Simulation summary

Task: estimate the PBE result for the (101) CuBi2 surface (I4/mcm, #140) (d_slab = 8.8 Å) (remark: doubtful: it includes the strain energy of another functional's geometry).
Answer: surface energy 0.27 J/m2

Q: What does rVV10 give for substitutional Si on the Ge site (Si(Ge)) (3-fold site) in Cr3Ge2 (P-6m2, #187) (1-in-12 replacement)?
A: The density of states within about 0.4 eV of the Fermi level is 0.797 states/eV per atom.

Q: What does PBEsol give for a neutral vacant Y site (Va(Y)) in B2 YAu (Pm-3m, #221) (32-atom supercell)?
A: The density of states within about 0.4 eV of the Fermi level is 0.661 states/eV per atom.

Q: What does rev-vdW-DF2 give for S substituting for N (site 1 of 2) in BN (P-6m2) (1 in 18)?
A: The lattice constant a is 2.547 Å, the lattice constant c is 6.460 Å, the mean distance from the doped site to its 3 nearest neighbours is 1.701 Å and the change in volume per atom is 2.604 %.

Q: What does PBEsol give for alpha-zirconium monosilicide (Pnma, #62)?
A: The volume is 17.3 Å³/atom.
In the lab, ZrSi (Pnma) shows a volume of 17.41 Å³/atom (diffraction).

Q: What does r²SCAN+D3(BJ) give for a sheet of AlOCl (Pmmn) (1 layer)?
A: The mean distance to the nearest neighbour is 2.002 Å, the height between the outermost atoms is 4.986 Å, the lattice constant a is 3.134 Å and the lattice constant b is 3.610 Å.

Task: estimate the revTPSS result for ordered Ta0.5Nb0.5C (P-3m1, #164).
Answer: density of states within about 0.4 eV of the Fermi level 0.332 states/eV per atom

Task: estimate the HSE03 result for ZrSi2O6 (C222, #21).
Answer: computed band gap 6.45 eV

Task: estimate the r²SCAN result for CuGaW2O8 (C2/c).
Answer: density 8.068 g/cm³, mean distance to the nearest neighbour 1.884 Å, lattice constant a 9.227 Å, lattice constant b 11.37 Å, lattice constant c 4.935 Å and β of the conventional cell 90.66 °

Q: What does revPBE+D3(BJ) give for substitutional Bi on the Te site (Bi(Te)) in ordered GaTe0.25Se0.75 (P3m1, #156) (1-in-4 replacement) (remark: doubtful: the moment doesn't fit the electron count, so bands are partly filled on this k-mesh)?
A: The computed gap between filled and empty levels is 0.000 eV.

Task: estimate the rev-vdW-DF2 result for Mg2SnSiN4 (P21, #4) (remark: doubtful: it includes the strain energy of another functional's geometry).
Answer: formation energy -0.89 eV/atom

Task: estimate the r²SCAN result for substitutional As on the Ge site (As(Ge)) (10-fold site) in Ta5Ge3 (I4/mcm, #140) (As doping level: 16.7%).
Answer: lattice constant a 6.626 Å, lattice constant c 12.03 Å, mean distance from the doped site to its 10 nearest neighbours 2.799 Å and change in volume per atom -0.145 %

Task: estimate the PBE+D3(BJ) result for a (0001) film of silicon nitride (~7 Å thick).
Answer: electron affinity 3.82 eV

Q: What does MS2 give for the (001) surface of TiGeO4 (I41/a) (10.2 Å film)?
A: The electron affinity is 4.47 eV.

Q: What does HSE06@PBE give for indium oxybromide (Pmmn, #59)?
A: The computed smallest direct gap is 3.292 eV.

Q: What does SevenNet-l3i5 (machine-learned potential) give for Zr3CuAu3Pb2 (P-62m, #189) (remark: doubtful: it relaxed to a cell whose proportions differ from the given one's by over 8%)?
A: The volume is 20.8 Å³/atom.

Task: estimate the optB88-vdW result for a neutral Te-on-Pb antisite (Te(Pb)) (site 2 of 4) in Pb4CdSTe4 (Cm, #8) (30 atoms per supercell, pure elements as reference) (remark: doubtful: it includes the strain energy of another functional's geometry).
Answer: formation energy 2.01 eV

Task: estimate the PBE result for ordered In0.8Al0.2As (Cm, #8).
Answer: shear modulus (Hill average) 27.56 GPa, Young's modulus (Hill average) 70.48 GPa, Poisson's ratio (Hill average) 0.279, Vickers hardness (empirical estimate) 4.161 GPa, longitudinal speed of sound in a polycrystal 4.202 km/s and transverse speed of sound in a polycrystal 2.328 km/s

Task: estimate the rVV10 result for substitutional Se on the Cl site (Se(Cl)) in rubidium chloride (R-3m, #166) (doped at 1 in 16, biaxially strained by +1% in the (111) plane).
Answer: net spin moment of the cell 1 μB and largest spin moment on one atom 0.463 μB

Q: What does r²SCAN give for substitutional N on the O site (N(O)) in KBe2BO3F2 (R32, #155) (1-in-12 replacement)?
A: The net spin moment of the cell is 1 μB and the largest spin moment on one atom is 0.423 μB.

Task: estimate the AM05 result for the (001) GeSi2 surface (C2/c, #15) (H-capped slab of thickness 9.7 Å) (remark: doubtful: it includes the strain energy of another functional's geometry).
Answer: surface energy relative to the bulk and H2 molecules 0.111 J/m²

Q: What does PBE+D4 give for a neutral Ga-on-Al antisite (Ga(Al)) (next to 1 As and 3 Sb) in GaAl2As2Sb (P3m1, #156) (24 atoms per supercell, pure elements as reference) (remark: doubtful: it includes the strain energy of another functional's geometry)?
A: The formation energy is 0.05 eV.

Q: What does r²SCAN+D3(BJ) give for the (11-20) ordered ZnSe0.2Te0.8 surface (R3m, #160) (d_slab = 8.5 Å)?
A: The ionization energy is 5.54 eV.

Task: estimate the AM05 result for a neutral O interstitial (O(i)) in Li16Nb2N8O (R-3, #148) (27 atoms per supercell, pure elements as reference) (remark: doubtful: it includes the strain energy of another functional's geometry).
Answer: formation energy -0.64 eV

Q: What does r²SCAN give for the (100) AuPS4 surface (I-4, #82) (d_slab = 13.1 Å)?
A: The ionization energy is 6.04 eV.

Task: estimate the PET-OMat-S (machine-learned potential) result for the (010) Si2GeN4 surface (P21/m, #11) (d_slab = 4.4 Å).
Answer: surface energy 2.50 J/m2

Task: estimate the PBE result for the (111) surface of diamond cubic Si (Fd-3m) (6.3 Å film, hydrogen-capped).
Answer: electron affinity 3.50 eV

Task: estimate the MACE-MPA-0 (machine-learned potential) result for Na3BN2 (P21/c, #14).
Answer: formation energy -0.56 eV/atom

Q: What does PBE give for the (110) tin antimonide surface (P4/mmm, #123) (d_slab = 8.7 Å) (remark: doubtful)?
A: The density of states within about 0.2 eV of the Fermi level is 0.587 states/eV per atom.

Q: What does r²SCAN give for the (11-20) surface of In2CS (R3m) (11.5 Å film)?
A: The ionization energy is 4.86 eV.

Q: What does PBE give for the (100) zirconium dioxide surface (P42/nmc, #137) (d_slab = 9.1 Å)?
A: The surface energy is 1.33 J/m2.
As measured, ZrO2 (tetragonal, P42/nmc) has a mean surface energy of 0.9 J/m² (powder, nanostructure, surface enthalpy, nanocrystalline, area from XRD crystallite size, oxide melt solution calorimetry).

Q: What does PBEsol give for the (100) alpha-diniobium carbide surface (Pnma, #62) (d_slab = 16.3 Å)?
A: The mean distance to the nearest neighbour is 2.143 Å, the distance between the film's outermost nuclei is 14.86 Å and the shortest distance between two atoms is 2.076 Å.